YLiS2 in No. 10 by WC (remark: doubtful: it includes the strain energy of another functional's geometry) => energy of formation -1.89 eV per atom
Li2MgHgBi2 in P-4m2 by PET-OMAD-S (machine-learned potential) => elastic constant C44 20.97 GPa, Poisson's ratio (Hill average) 0.288, longitudinal speed of sound in a polycrystal 2.907 km/s, transverse speed of sound in a polycrystal 1.586 km/s, elastic Debye temperature 177.4 K
W5Ti3 in No. 6 by r2SCAN => electron-phonon coupling constant λ 0.675, electrons' mean free path at 300 K 1.779 nm
Ti4Zr4BiSb3 in Amm2 by r2SCAN => density 7.337 g/cm³, mean distance to the nearest neighbour 2.820 Å, lattice constant a 5.809 Å, lattice constant b 5.809 Å, lattice constant c 15.16 Å, mean distance from Bi to its 9 nearest neighbours 2.981 Å
Nb4Ni4SiGe3 in I4mm, +0.75% uniaxial strain along [110] by r2SCAN => volume 14.1 Å³ per atom
MoTaSnSe6 in No. 156 by r²SCAN+rVV10 => density 6.995 g/cm³, mean distance to the nearest neighbour 2.612 Å, lattice constant a 3.576 Å, lattice constant c 18.64 Å, mean distance from the Mo site to its 6 nearest neighbours 2.580 Å
ordered Ga0.125Al0.875As in No. 156 by r2SCAN => volume 22.9 Å³ per atom
α-ZnP2 in P43212, +3% biaxial strain in the (001) plane, other dimensions held by HISS => calculated smallest direct gap 2.459 eV [measured: unstrained ZnP2 (P41212): smallest direct gap = 2.46 eV (optical spectra)]
Ti2InN in R-3m by PBEsol => energy of formation -1.19 eV per atom
GaSc3SeTe5 in Pm by rVV10 => volume 29.6 Å³ per atom
Hf2Zr2N3 in No. 139 by PBEsol => bulk modulus 229 GPa
A15 V3Au, -1.6% biaxial strain parallel to (110) by r²SCAN+SOC => volume 13.9 Å³ per atom [measured: unstrained V3Au (Pm-3m): volume = 15.57 Å³/atom (diffraction)]
Ni3ZnSi2 in No. 191 by MACE-MPA-0 (machine-learned potential) => elastic constant C44 70.92 GPa, Poisson's ratio (Hill average) 0.267, longitudinal speed of sound in a polycrystal 6.560 km/s, transverse speed of sound in a polycrystal 3.700 km/s, elastic Debye temperature 516.4 K
Li2SrSiO4 in No. 121 by HSE06+BSE => binding energy of the lowest direct exciton 0.872 eV, energy of the lowest bright exciton 6.516 eV, refractive index at 589 nm with excitons 1.802
ZnIn4Sb4S in R3m by HSE06 => calculated smallest direct gap 0.287 eV
CaMg2Pt2 in No. 139, in the CaMg2Au2 lattice by SCAN => density of states within about 0.2 eV of the Fermi level 0.351 states/eV per atom